Computed values

CuPt-type In₀.₅Ga₀.₅As, (0001) in-plane biaxial strain of +3.6%, no out-of-plane cell relaxation
functional: GGA-PBEsol
remark: without LO-TO splitting
top optical phonon: 236 cm-1

ordered Sn₀.₅Si₀.₅O₂ (F-43m), pressurized to 5 GPa
functional: r²SCAN
remark: without LO-TO splitting
top optical phonon: 1174 cm-1

FeCoPt₂ (Cmmm)
functional: PET-OMat-S (machine-learned potential)
remark: without LO-TO splitting
top optical phonon: 237 cm-1

wurtzite GaN (P63mc), +1.5% biaxial strain in the (0001) plane
functional: GGA-PBE
remark: without LO-TO splitting
top optical phonon: 642 cm-1
experiment: unstrained GaN (P63mc): highest zone-centre phonon = 692 cm⁻¹ (300 K, inelastic x-ray scattering)